DFT results

mTASK predicts that RuPS [P21/c] has a reciprocal of the direction-averaged inverse hole effective mass of 0.650 mₑ.
HSE12s predicts that Cs3RbK2BiAs [P3m1] (1 + 1 superlattice) has a computed electronic band gap of 0.40 eV.
r²SCAN+rVV10 gives Zr4Co4NiPd [Pmmm] (1 + 1 superlattice) a density of electronic states g(E) within roughly 0.4 eV on either side of the Fermi level of 0.973 states/eV per atom.
PET-OMat-S (machine-learned potential) gives CoNiSi₂ [#25] ((3+3) SL) a mean atomic volume of 11.4 Å³/atom.
MN12-SX predicts that Zn₂Si [#225] has a computed electronic band gap of 0.00 eV.
Measurements on BiSbO4 (C2/c) find a volume of 12.86 Å³/atom (293 K, diffraction). r²SCAN predicts that BiSbO₄ (bismuth antimonate) [#88] has a mean atomic volume of 13.6 Å³/atom.
HSE predicts that Y₄PdPtAl₂ [#25] ((1+1) SL) has a density of electronic states g(E) within roughly 0.4 eV on either side of the Fermi level of 0.688 states/eV per atom.
GGA-PBEsol predicts that NbWGa [#107] (remark: doubtful: two programs disagree under PBEsol) has an extinction coefficient k at 589 nm of 2.670.
r²SCAN gives TiHfCN [#12] a lattice parameter a of 10.38 Å, a length of lattice vector b of 3.147 Å, a length of lattice vector c of 5.450 Å, a density ρ of 9.560 g cm⁻³, a mean NN distance of 2.199 Å and a β (conventional cell) of 100.1 °.
MACE-MPA-0 (machine-learned potential) predicts that MoCoIr₂ [#123] has a ΔEf of -0.15 eV/atom.
TASK gives CaMg₂S₃ [#164] a reciprocal of the direction-averaged inverse hole effective mass of 0.601 mₑ.
rSCAN gives Hf₂Ru [#123] (remark: doubtful: it includes the strain energy of another functional's geometry) a ΔEf of -0.55 eV/atom.
In the lab, TiSi2 (Fddd) shows a volume of 14.14 Å³/atom (diffraction). r²SCAN+D3(BJ)+SOC predicts that C54-titanium disilicide has a mean atomic volume of 13.7 Å³/atom.
optPBE-vdW predicts that ordered Pt₃Al₀.₅Ga₀.₅ [#225] ((1+1) SL) has a density of electronic states g(E) within roughly 0.4 eV on either side of the Fermi level of 0.603 states/eV per atom.
r²SCAN predicts that AlSiP [#156] has a mean atomic volume of 20.5 Å³/atom.
Experimentally, MnCo2Sn (Fm-3m) has a formation enthalpy of -62.5 kJ/mol, or -0.162 eV per atom (give or take 0.029, at 298 K, by direct synthesis calorimetry). PET-OMat-S (machine-learned potential) gives MnCo2Sn [Fm-3m] a ΔEf of -0.12 eV/atom.